PBE+D3(BJ) run on NaGaBr4 (Cmcm) finished: ΔH_f = -1.3 eV per atom
r²SCAN run on TiWO5 (Pmn21) (remark: doubtful: it includes the strain energy of another functional's geometry) finished: ΔH_f = -2.6 eV per atom
r²SCAN run on 3R-NbSe2, freestanding sheet, thickness 1 layer (remark: doubtful: it includes the strain energy of another functional's geometry) finished: ΔH_f = -1.0 eV per atom
PBE+D3(BJ) run on ZrMoTeO8 (P3m1) finished: ΔH_f = -1.9 eV per atom
AM05 run on Ti4PdPt3Si4 (P-43m) (remark: doubtful: it includes the strain energy of another functional's geometry) finished: ΔH_f = -0.9 eV per atom
LDA run on VSnS4 (P2/m), sheet, 1 layer (remark: doubtful: it includes the strain energy of another functional's geometry) finished: ΔH_f = -0.7 eV per atom
PET-OMat-S (machine-learned potential) run on CsLaSi4 (C2221) finished: ΔH_f = -0.1 eV per atom
SevenNet-0 (machine-learned potential) run on Co2PdNi (Pmmm) finished: ΔH_f = 0.1 eV per atom
PET-OMat-S (machine-learned potential) run on NiTe (R-3m) (remark: doubtful: it includes the strain energy of another functional's geometry) finished: ΔH_f = -0.2 eV per atom [observed: NiTe (P63/mmc): formation enthalpy -0.197 eV/atom (298 K)]
r²SCAN run on geikielite (MgTiO3) finished: ΔH_f = -3.2 eV per atom [observed: formation enthalpy -1570 kJ/mol (298 K, Kubaschewski's thermochemical tables)]
MACE-MPA-0 (machine-learned potential) run on Ge2SnSiO8 (Immm) finished: ΔH_f = -2.0 eV per atom
MACE-MPA-0+D3(BJ) (machine-learned potential) run on In6Ga2Te3Se5 (Pm) finished: ΔH_f = -0.4 eV per atom
GGA-PBE run on BaSrHfSnO6 (I-4) finished: ΔH_f = -2.8 eV per atom
TPSS run on GeSb2S2Te2 (R3m), freestanding sheet, thickness 1 layer (remark: doubtful: it includes the strain energy of another functional's geometry) finished: ΔH_f = -0.1 eV per atom
LDA run on AsTaO4 (Pc) (remark: doubtful: it includes the strain energy of another functional's geometry) finished: ΔH_f = -2.4 eV per atom
RPBE+D3 run on La2BiO2 (I4/mmm) (remark: doubtful: it includes the strain energy of another functional's geometry) finished: ΔH_f = -2.7 eV per atom